Calculated properties

WTa2Ge6 (space group C222)
functional: RPBE
formation energy: -0.01 eV per atom

Ga2GeSiO7 (space group Cm)
functional: DFT-PBEsol
volume: 10.8 Å³ per atom

MoNi (space group P4/mmm)
functional: r²SCAN+rVV10
formation energy: 0.06 eV per atom

NiBaF4 (space group Cmc21)
functional: LAK
largest spin moment on one atom: 1.785 μB
lab value: ordered moment = 1.96 μB (for Ni, 4.2 K, powder neutron diffraction)

Ti2TaZrSi4 (space group Cmmm), under uniaxial strain of -0.5% in the [100] direction
functional: DFT-PBEsol
density of states within about 0.2 eV of the Fermi level: 0.576 states/eV per atom
energy relative to the unstrained cell: 0.243 meV/atom
uniaxial stress, positive in tension: -0.762 GPa

CoRh (space group P4/mmm), at 6 GPa
functional: DFT-PBE
change in volume: -2.492 %

ordered Ge1.5Si1.5N4 (space group R3), under uniaxial strain of +0.75% in the [0001] direction
functional: PET-OMAD-S (machine-learned potential)
energy relative to the unstrained cell: 0.740 meV/atom
uniaxial stress, positive in tension: 2.953 GPa

RuCa2H6 (space group Fm-3m)
functional: DFT-PBE
volume: 10.4 Å³ per atom

Zn2CrTe3 (space group Imm2), at 1.5 GPa
functional: SevenNet-0 (machine-learned potential)
volume: 28.9 Å³ per atom

Ruddlesden-Popper TiSr2O4
functional: WC
remark: doubtful
mean electron effective mass: 0.58 electron masses

Fe2BaPAs (space group I4mm)
functional: PW91
density of states within about 0.2 eV of the Fermi level: 0.562 states/eV per atom

rock-salt ZnTe
functional: PET-OMat-S (machine-learned potential)
volume: 24.2 Å³ per atom
lab value: ZnTe (F-43m): volume = 28.22 Å³/atom (diffraction)